Task: estimate the PBEsol result for rhombohedral MgScAlO₄ (space group R3m) (on the lattice of CdScAlO4).
Answer: effective mass of electrons 0.76 m_0

Task: estimate the r2SCAN result for orthorhombic Sr₂HfTiO₆ (space group Amm2) (+0.75% biaxial strain in the (001) plane).
Answer: V/N 13 Å3/atom

Q: What does PBE give for tetragonal PbCaHf₂O₆ (space group P4/mmm)?
A: The effective mass of electrons is 0.63 m_0.

Task: estimate the AM05 result for Sr2BiFeO6 (space group Fm-3m) (remark: not the ground state; doubtful).
Answer: V/N 13 Å3/atom

Task: estimate the PBE result for RhNi2Al3 (space group P-3m1).
Answer: E_f -0.8 eV per atom

Task: estimate the PBEsol result for triclinic Hf₃ZrO₈ (space group P1) (+1.5% shear strain between [010] and [001]).
Answer: effective mass of electrons 1.34 m_0

Task: estimate the r2SCAN result for stibiocolumbite (SbNbO₄) (-0.5% biaxial strain in the (001) plane).
Answer: lattice parameter along the a axis 5.539 Å, lattice parameter b 4.908 Å, unit cell dimension c 11.94 Å, density ρ 5.701 g/cm³, mean nearest-neighbour distance 1.921 Å and shortest Sb–neighbor distance in the first coordination shell 2.013 Å
Experimentally, SbNbO4 (Pna21) has a = 5.557, b = 4.932, c = 11.795 Å (diffraction, on the paper's own axes). Experimentally, unstrained SbNbO4 (stibiocolumbite, Pna21) has a density of 5.728 g/cm³ (calculated from X-ray cell).

Task: estimate the r2SCAN result for orthorhombic Ba₃SrZr₂O₈ (space group Amm2) (+3% uniaxial strain along [001]).
Answer: longest center-to-vertex distance in the Ba coordination polyhedron 2.939 Å and average lateral strain -0.662 %